DFT results

| compound | symmetry | case | method | remark | result | experimental value |
|---|---|---|---|---|---|---|
| w-BN | - | -2.4% biaxial strain in the (0001) plane | revPBE+D3 | - | minimum optical phonon frequency ω_min at the Γ point (imaginary modes negative) 486.3 cm^-1 | - |
| SrCaH4 | Pmn21 | - | PBEsol | - | elastic-constant Debye temperature TD 448.3 K | - |
| TiSiC2 | No. 156 | - | WC | doubtful | hole eff. mass (directional harmonic avg.) 0.701 mₑ | - |
| SnGeSiN4 | No. 8 | - | PBE0@PBE | - | calculated minimum direct band gap 3.020 eV | - |
| trigonal Se | P3221 | -1.6% biaxial strain in the (0001) plane | LDA (VWN) | - | calculated E_gap 0.21 eV | unstrained Se (grey (trigonal), P3121): band gap = 1.8 eV |
| KAuS5 | Ibam | +2.4% shear strain between [010] and [001] | PBEsol | doubtful: the differences between the cells may be largely numerical noise or rounding | electron band mass 0.84 mₑ | - |
| In2Te3 | No. 169 | - | PBEsol | - | mean atomic volume 35.3 Å³ per atom | In2Te3 (F-43m): volume = 35.18 Å³/atom (diffraction) |
| LiMg | No. 221 | on the lattice of MgAu | r2SCAN | - | density of states within about 0.2 eV of the Fermi energy 0.362 states/eV per atom; avg. Fermi velocity vF 9.695 10⁵ m/s | - |